DFT results

1. TiMo$_2$Al (F-43m), (110) surface, 8.8 Å film: vdW-DF-cx work function 4.21 eV
2. MgO (P6$_3$mc), (11-20) surface, 8.1 Å film: DFT-PBEsol ionization energy 5.55 eV; vs expt.: MgO (Fm-3m): ionisation energy = 9.1 eV (UPS)
3. LiNb$_3$O$_8$ (P2$_1$/c): DFT-PBEsol computed VBM–CBM gap 3.15 eV; vs expt.: band gap = 3.89 eV (powder, optical absorption edge)
4. CaMgY2 (P4/mmm), (110) surface, 10.6 Å film: rev-vdW-DF2 (remark: doubtful: it includes the strain energy of another functional's geometry) γ$_{surf}$ 0.89 J m⁻²